HSE06 predicts that hexagonal AlN (space group No. 194) has a computed lowest direct band-gap energy E_dir of 3.830 eV. When AlN (F-43m) is measured, the smallest direct gap is 5.93 eV (film, spectroscopic ellipsometry).

LDA predicts that tetragonal BaCdFP (space group No. 129) (+3% (001) biaxial strain) has a strain energy E_s of 11.05 meV atom⁻¹ and a mean biaxial stress (tension positive) of 2.784 GPa.